Calculations on In4GaP5 (space group I-4) (-4.5% uniaxial strain along [100]) with N12-SX yield a computed band gap of 1.67 eV. In experiments on unstrained Ga0.2In0.8P (alloy, F-43m), the band gap is 1.54 eV (single crystal, 300 K, direct, absorption).
Calculations on Hf4N (space group Pm-3m) (-1.5% uniaxial strain along [001]) with DFT (PBEsol) yield a computed band gap of 0.00 eV.
Calculations on PtPdAgGa (space group P4mm) (on the lattice of PtPdAgAl) with HSE06 hybrid DFT yield a computed band gap of 0.00 eV.
Calculations on tetragonal Ca2CuIn (space group P4/mmm) (on the lattice of Ca2AgIn) with LAK yield a computed band gap of 0.00 eV.
With HSE06 hybrid DFT, we obtain for rhombohedral BaCu2Al (space group R-3m) (+0.75% uniaxial strain along [0001]) a computed band gap of 0.00 eV.
With HSE06 hybrid DFT, we obtain for Zn5Se2S2Te (space group Imm2) a computed band gap of 2.13 eV.
With evGW@r2SCAN, we obtain for KTlS3 (space group Cmc21) (+3.38% shear strain between [001] and [010]) a computed band gap of 2.41 eV.
With MS-PBEl, we obtain for hexagonal Sc2TiZn6 (space group P6/mmm) a computed band gap of 0.00 eV.
Calculations on tetragonal AgIn5Se8 (space group P-42m) with DFT-LDA (remark: doubtful: the gap is so narrow that the bands may be crossed or inverted) yield a computed band gap of 0.13 eV. As measured, it has a band gap of 1.1 eV (polycrystal, UV-vis absorption edge).
Calculations on Zr2P2O (space group C2/m) with HSE06 hybrid DFT yield a computed band gap of 0.00 eV.
With HSE06 hybrid DFT, we obtain for rock-salt magnesium selenide (+4.5% biaxial strain in the (110) plane, other dimensions held) a computed band gap of 2.28 eV. Experiment gives unstrained MgSe (zincblende, F-43m) a band gap of 4.0 eV.
Calculations on orthorhombic InSbO4 (indium antimonate) (space group Cmcm) (on the lattice of InAsO4) with DD-PBE0 yield a computed band gap of 3.55 eV.
With DD-RSH-CAM, we obtain for trigonal MgHg2Zn3S6 (space group P3m1) (at 1 GPa) a computed band gap of 2.38 eV.
Calculations on tetragonal Pb4S3Se (space group P4/mmm) with r2SCAN0 yield a computed band gap of 1.54 eV.
With DFT (PBEsol), we obtain for orthorhombic Al3BP3As (space group Pmm2) (+1% biaxial strain in the (001) plane, other dimensions held) a computed band gap of 0.60 eV.
With DFT (PBEsol), we obtain for tetragonal Mg2YPd3 (space group P4/mmm) a computed band gap of 0.00 eV.
Calculations on orthorhombic GaAl3As3Bi (space group Pmm2) with M11 yield a computed band gap of 5.31 eV.
With HSE12, we obtain for Ag2CuAl4 (space group P4/mmm) a computed band gap of 0.00 eV.
With r2SCAN meta-GGA, we obtain for tetragonal InGa2P2As (space group I-4m2) (at 1 GPa) a computed band gap of 1.24 eV.
With PBEsol+SOC, we obtain for rhombohedral LiHSe (lithium hydrogen selenide) (space group R3m) a computed band gap of 2.03 eV.
Calculations on ScSbO4 (space group C2/m) with HSE06 hybrid DFT yield a computed band gap of 4.71 eV.
With HISS+SOC, we obtain for Ti2IrAl5 (space group C222) a computed band gap of 0.00 eV.
With ωB97X, we obtain for tetragonal Sr4Se3Te (space group I4/mmm) a computed band gap of 7.17 eV.
Calculations on Al2CO (space group R-3m) (at 6 GPa) with HSE06 hybrid DFT yield a computed band gap of 1.89 eV.